Rb3Au3Sb2 (R-3m): calculated and measured properties

Lattice constant c: calculated: PBEsol 21.8 Å; PBE 21.98 Å | lab: 21.69 Å (diffraction)
Volume: calculated: r²SCAN+D3(BJ) 32.45 Å³/atom; PET-MAD-S 1.6 (machine-learned potential) 33.17 Å³/atom; PET-OMAD-S (machine-learned potential) 31.91 Å³/atom; PBEsol+D3(BJ) 28.81 Å³/atom; HSEsol 32.62 Å³/atom; r²SCAN 33.65 Å³/atom; LDA 29.33 Å³/atom; r²SCAN+rVV10 32.25 Å³/atom; MACE-MPA-0 (machine-learned potential) 34.96 Å³/atom; PBE 35.12 Å³/atom; PBEsol 32.14 Å³/atom | lab: 32.49 Å³/atom (diffraction)
Lattice constant a: calculated: PBEsol 6.392 Å; PBE 6.636 Å | lab: 6.443 Å (diffraction)